First-principles data

With DFT (PBEsol), we obtain for RbIrSbO6 (P312) (+1.8% shear, axes [11-20] and [0001]) a net magnetic moment of 0.2 μB per atom.

With MACE-MPA-0 (machine-learned potential), we obtain for ordered CrSb0.25P1.75 (P1) a volume of 14 Å³ per atom.

With DFT (PBEsol), we obtain for HoSe (I4/mmm) (remark: doubtful) a density of states within about 0.4 eV of the Fermi level of 2.446 states/eV per atom.

With DFT-LDA, we obtain for Ti3Rh5Al4 (Pmm2) a density of states within about 0.4 eV of the Fermi level of 0.607 states/eV per atom.

With DFT (PBEsol), we obtain for CsNa2TaSe4 (I-42m) a density of 4.333 g/cm³, a mean distance to the nearest neighbour of 2.682 Å, a lattice constant a of 7.559 Å, a lattice constant c of 9.065 Å and a mean distance from the Ta site to its 4 nearest neighbours of 2.400 Å.

With PET-OMAD-S (machine-learned potential), we obtain for Ca2Pt2GaSn3 (Cm) (at 0.5 GPa) a volume of 21 Å³ per atom.

Calculations on PdNb2Se6 (C2/m) with rev-vdW-DF2 yield a volume of 22 Å³ per atom.

With AM05+U, we obtain for NaNi2Ga (P6_3/mmc) a density of states within about 0.2 eV of the Fermi level of 0.593 states/eV per atom.

Calculations on ordered MnHgSe0.5Te1.5 (Cm) with r2SCAN meta-GGA yield a computed band gap of 0.0 eV.

Calculations on Sb2O3 (P2_1/m) with HSE06+D3(BJ) yield a computed smallest direct gap of 3.961 eV. Measurements on Sb2O3 (Pccn) find a band gap of 3.32 eV (powder, UV-Vis diffuse reflectance).

With mBEEF, we obtain for Fe4IrPdGe2 (P-4m2) (remark: doubtful: it includes the strain energy of another functional's geometry) a formation energy of -0.2 eV per atom.

With r2SCAN+D3(BJ), we obtain for TiSeS4 (P2/m) (lattice fixed to that of ZrSeS4) a shear modulus (Hill average) of 22.13 GPa, a Young's modulus (Hill average) of 50.20 GPa and a Poisson's ratio (Hill average) of 0.134.